DFT results

1. orthorhombic SrHfO$_3$ in Pnma: dielectric-dependent hybrid r²SCAN calculated band-gap energy with spin-orbit effects included 6.84 eV [measured: SrHfO3 (Pnma): band gap = 6.1 eV (film, spectroscopic ellipsometry)]
2. tetragonal AgAlSe$_2$ in I-42d: dielectric-dependent hybrid r²SCAN calculated band-gap energy with spin-orbit effects included 2.81 eV [measured: band gap = 2.55 eV (chalcopyrite)]
3. cubic BeTe in F-43m: HSE06 calculated band-gap energy with spin-orbit effects included 2.39 eV [measured: band gap = 2.8 eV]
4. tetragonal AgGaS$_2$ in I-42d: HSE06 calculated band-gap energy with spin-orbit effects included 2.28 eV [measured: band gap = 2.58 eV]
5. tetragonal AgAlTe$_2$ in I-42d: HSE06 calculated band-gap energy with spin-orbit effects included 1.97 eV [measured: band gap = 2.27 eV]
6. cubic AlSb in F-43m: HSE06 calculated band-gap energy with spin-orbit effects included 1.56 eV [measured: band gap = 1.6 eV (sphalerite, 298 K)]
7. tetragonal CuAlTe$_2$ in I-42d: HSE06 calculated band-gap energy with spin-orbit effects included 2.12 eV [measured: band gap = 2.18 eV (single crystal, 80 K, absorption edge from transmission and reflection)]
8. tetragonal CdSnP$_2$ in I-42d: HSE06 calculated band-gap energy with spin-orbit effects included 1.21 eV [measured: band gap = 1.17 eV (chalcopyrite, 298 K, direct)]
9. tetragonal CuAlS$_2$ in I-42d: dielectric-dependent hybrid r²SCAN calculated band-gap energy with spin-orbit effects included 3.46 eV [measured: CuAlS2 (chalcopyrite, I-42d): band gap = 3.49 eV (direct)]
10. tetragonal Si$_3$Ge in P-4m2: dielectric-dependent hybrid r²SCAN calculated band-gap energy with spin-orbit effects included 0.83 eV
11. tetragonal SnO$_2$ in P4$_2$/mnm: dielectric-dependent hybrid r²SCAN calculated band-gap energy with spin-orbit effects included 4.00 eV [measured: band gap = 3.5 eV (n-type electrode)]
12. AlAs in F-43m: HSE06 calculated band-gap energy with spin-orbit effects included 1.98 eV [measured: band gap = 2.15 eV (zincblende, 300 K, indirect, excitonic gap, photoluminescence)]